[PBE] fcc Pd: average volume per atom = 15.5 A^3/atom; vs measured: volume 14.75 Å³/atom (diffraction)
[PBEsol] SnS₂ (Fd3̄m, No. 227): average volume per atom = 23.1 A^3/atom